C12H14O16Zn3 (P-1): theory against experiment

Volume. Measurements give 9.74 Å³/atom (298 K, diffraction). Calculations give 9.18 Å³/atom with r2SCAN+rVV10.